DFT results

Crystal, Space group, Case, Method, Remark, Net magnetic moment [μB per atom], measured
BaEu4La, P4/mmm, -, DFT (r2SCAN), -, 5.3, -
Ga2CoRh3, "P-3m1, No. 164", -, DFT-PBEsol, -, 0.5, -
HfAl2Mn3, P4/mmm, -, LDA (VWN), doubtful: the result may owe much to the strain of another method's geometry, 1.0, -
CrCuBaAs2, "I-4m2, No. 119", -, DFT-PBEsol, -, 0.6, -
Ru3MnV2, "P4/mmm, No. 123", -, MGGAC, not the ground state, 0.8, -
ScTi5W2Zn4, I4/mmm, -, DFT (r2SCAN), -, 0.1, -
Al2GaFe3, "P4/mmm, No. 123", "biaxial ε∥ = -3.6%, (001) plane", DFT-PBEsol, -, 0.4, -
GaMn, "P213, No. 198", P = 15 GPa, SCAN, -, 1.5, -
Co2MnVTa2, "C2/m, No. 12", -, WC, -, 0.2, -
GaFeRhCo, "Pmmm, No. 47", -, r2SCAN+SOC, -, 1.2, -
VZrO4, "Pc, No. 7", -, r2SCAN+rVV10, -, 0.2, -
OsNaF6, "R-3m, No. 166", -, vdW-DF-C09, -, 0.4, -
FeIn2, Fmmm, -, hybrid DFT (HSE06), not the ground state, 0.0, -
pyrochlore Lu2V2O7, Fd-3m, -, hybrid DFT (HSE06), -, 0.2, "net moment 0.176 μB/atom (at 5 K, by magnetisation measurements, on a polycrystal)"
PtMn3, "Pm-3m, No. 221", "biaxial ε∥ = +3%, (110) plane", hybrid DFT (HSE06), -, 3.0, -
NiYO3, "R-3c, No. 167", keeping the LaNiO3 lattice, DFT (r2SCAN), -, 0.2, -
V2MnS4, "P-1, No. 2", keeping the MnCr2S4 lattice, hybrid DFT (HSE06), -, 0.0, -
Y2TbSi6, "R-3m, No. 166", -, hybrid DFT (HSE06), not the ground state, 0.7, -
CoRhFeSi, "F-43m, No. 216", "uniaxially strained by +2% along [001], zero transverse strain", hybrid DFT (HSE06), -, 1.5, -
Cu4Ti3, "I4/mmm, No. 139", +0.5% uniaxial deformation along [001], HISS, -, 0.1, -
EuMn2Sb2, P3m1, -, r2SCAN+SOC, -, 1.4, -
Mn3Ge, "I4/mmm, No. 139", "biaxial ε∥ = -1%, (100) plane", DFT (LDA), not the ground state, 1.0, "unstrained Mn3Ge (D0_22, I4/mmm): saturation moment per atom 0.23 μB (298 K, composition Mn3.4Ge)"
FeRh4, I4/m, -, DFT (LDA), not the ground state, 0.6, -
GaRu2Cr, "Fm-3m, No. 225", keeping the CrMn2Ga lattice, r2SCAN-L, -, 0.3, -
Cu3Rh2, "I4/mmm, No. 139", -, DFT (r2SCAN), doubtful, 0.3, -
L12 FePd3, Pm-3m, "+4.5% biaxial strain in the (110) plane, other dimensions held", DFT (LDA), -, 1.1, "unstrained FePd3 (Cu3Au type, Pm-3m): saturation moment per atom 1.06 μB (300 K)"
SnNiO3, "R-3, No. 148", -, HISS, -, 0.4, -
MoNaCl6, "R-3, No. 148", -, vdW-DF, -, 0.1, -
Ag2MnSiS3Se, Cm, -, DFT-PBEsol, -, 0.6, -
GdYMn2Fe2Si4, C222, -, DFT-PBEsol, -, 1.2, -
B2 FeCo, "Pm-3m, No. 221", "biaxial ε∥ = -1.2%, (110) plane", r2SCAN-L, -, 2.3, unstrained FeCo (Pm-3m): saturation moment per atom 2.4 μB (nearly complete atomic order)
CoPt2Ni2, I4mm, -, DFT (r2SCAN), -, 0.9, -